With r²SCAN, we obtain for triclinic Na$_6$Ca$_4$(O$_2$)(SO$_4$)$_6$ (P1) a volume of 13 Å3/atom. Calculations on tetragonal CaY$_2$Be$_2$P$_4$ON$_{10}$ (P4bm) with r²SCAN yield a volume of 11 Å3/atom. With r2SCAN+rVV10, we obtain for trigonal Pt$_2$Ga$_3$ (P$\bar{3}$m1) a volume of 16 Å3/atom. In experiments on Pt2Ga3 (P-3m1), the volume is 15.95 Å³/atom (diffraction). With r²SCAN, we obtain for triclinic Zr$_6$Ge$_2$Si$_9$P (P$\bar{1}$) a volume of 17 Å3/atom. With GGA-PBEsol, we obtain for monoclinic copper(I) antimonide (Cu$_3$Sb) (P2$_1$/c) a volume of 16 Å3/atom. With GGA-PBEsol, we obtain for rhombohedral Hg$_3$Ti$_6$N$_4$ (R$\bar{3}$m) a volume of 13 Å3/atom. With r²SCAN, we obtain for rhombohedral RbY$_2$Th$_6$Al$_{14}$Te$_2$ (R$\bar{3}$m) a volume of 26 Å3/atom. Calculations on monoclinic Hf$_5$Sn$_7$O$_{24}$ (P2) with r2SCAN+rVV10 yield a volume of 12 Å3/atom. With r²SCAN, we obtain for triclinic In$_{15}$IrV$_{15}$AsO$_{64}$ (P1) a volume of 11 Å3/atom. Calculations on Gd3HfO5N (Cmc21) with r²SCAN yield a volume of 14 Å3/atom. With r²SCAN, we obtain for tetragonal AgZn$_2$GaTe$_4$ (I$\bar{4}$2m) a volume of 30 Å3/atom. Calculations on Sc2Ti2C3 (C2/m) with r²SCAN yield a volume of 13 Å3/atom. With r²SCAN, we obtain for rhombohedral Zr$_{16}$N$_{17}$ (R$\bar{3}$m) a volume of 12 Å3/atom. With r2SCAN+rVV10, we obtain for monoclinic Rh$_2$SnAs (P2$_1$/m) a volume of 17 Å3/atom. Calculations on trigonal Fe$_2$Ga$_3$ (P$\bar{3}$m1) with r²SCAN yield a volume of 15 Å3/atom. With r²SCAN, we obtain for orthorhombic HfTi$_2$N$_3$ (Pnma) a volume of 10 Å3/atom.